Calculated properties

Q: What does MACE-MPA-0 (machine-learned potential) give for cubic BaZrO3 (Pm-3m)?
A: The G_H is 85.45 GPa, the VRH Young's modulus is 215.3 GPa, the single-crystal elastic constant C11 is 285.0 GPa, the single-crystal elastic constant C12 is 81.84 GPa, the single-crystal elastic constant C44 is 76.11 GPa and the polycrystalline Poisson's ratio ν (Hill average) is 0.260.
Experimentally, it has a shear modulus of 97.2 GPa (polycrystal, 96% dense, 298 K), a Young's modulus of 243 GPa and a Poisson's ratio of 0.237 (polycrystal, 96% dense, 298 K).

Task: estimate the PBE result for Ga-site Si (SiGa) in ordered In0.5Ga0.25Al0.25N (Pm, no. 6) (site fraction 1/4).
Answer: lattice constant a 5.465 Å, unit cell dimension b 3.331 Å, cell length c 5.864 Å, avg. dopant–NN distance (4 neighbors) 1.794 Å and volume change per atom -0.710 %

Q: What does revPBE give for I-site S (SI) in matlockite-type BaFI (P4/nmm, no. 129) (site fraction 1/8) (remark: doubtful: it includes the strain energy of another functional's geometry)?
A: The ΔE_sub is 2.1 eV.

Q: What does PBE give for a (11-20) slab of ordered Ga0.5Al0.5P0.5Sb0.5 (R3m, no. 160) (4.1 Å slab)?
A: The CBM depth below vacuum is 3.7 eV.

Q: What does PW91 give for a (111) slab of K2S (potassium sulfide) (Fm-3m, no. 225) (12.9 Å slab) (remark: doubtful: it includes the strain energy of another functional's geometry)?
A: The E_surf is 0.2 J/m².

Q: What does PBEsol give for ordered K0.5Rb0.5MnF3 (Fm-3m, no. 225) (remark: not the ground state)?
A: The bulk modulus K is 75 GPa.

Q: What does PBE give for CrTaO4 (chromium tantalate) (I41md, no. 109)?
A: The largest local magnetic moment (spin contribution) is 2.941 μB.

Task: estimate the SCAN result for Co3NiPtCu3Al8 (Pmm2, no. 25).
Answer: net magnetization 0.1 μB per atom

Task: estimate the PBEsol result for a neutral Sn vacancy in HfSnO4 (Cmmm) (under +3% of biaxial strain in the (001) plane ({001} on the underlying tetragonal axes), 24-atom cell).
Answer: total spin moment per cell 3.983 μB and largest local magnetic moment (spin contribution) 0.642 μB

Task: estimate the PBE+D3(BJ) result for a free-standing 2D crystal of HfSeS (P3m1, no. 156) (layer count 3) (remark: doubtful).
Answer: ionization potential (IP) 5.6 eV

Task: estimate the PBE result for a free-standing 2D crystal of In2Ga4SeS5.
Answer: lattice constant a 3.754 Å, unit cell dimension b 19.53 Å and thickness d from the bottommost to the topmost atom 5.196 Å

Q: What does PBEsol give for ordered In0.4Al0.6As (R3m, no. 160)?
A: The cell volume per atom is 25 Å³ per atom.

Q: What does rSCAN give for the (110) surface of B2 TiZn (Pm-3m) (6.6 Å film)?
A: The work function φ is 4.5 eV.

Q: What does PBE give for a (010) slab of GaBO2S (Ima2, no. 46) (18.0 Å slab)?
A: The CBM depth below vacuum is 5.0 eV.

Task: estimate the HSE06@PBE result for a (010) slab of BeZnSTe (Cm, no. 8) (7.7 Å slab).
Answer: computed band gap 3.2 eV

Q: What does r2SCAN give for a neutral Y-site vacancy (VY) (site 3 of 3) in ordered Y3In0.5Al0.5N4 (C2/m, no. 12) (32 atoms/cell) (remark: doubtful: the moment doesn't fit the electron count, so bands are partly filled on this k-mesh)?
A: The computed largest gap near E_F is 1.304 eV and the computed HOMO-LUMO gap is 0.000 eV.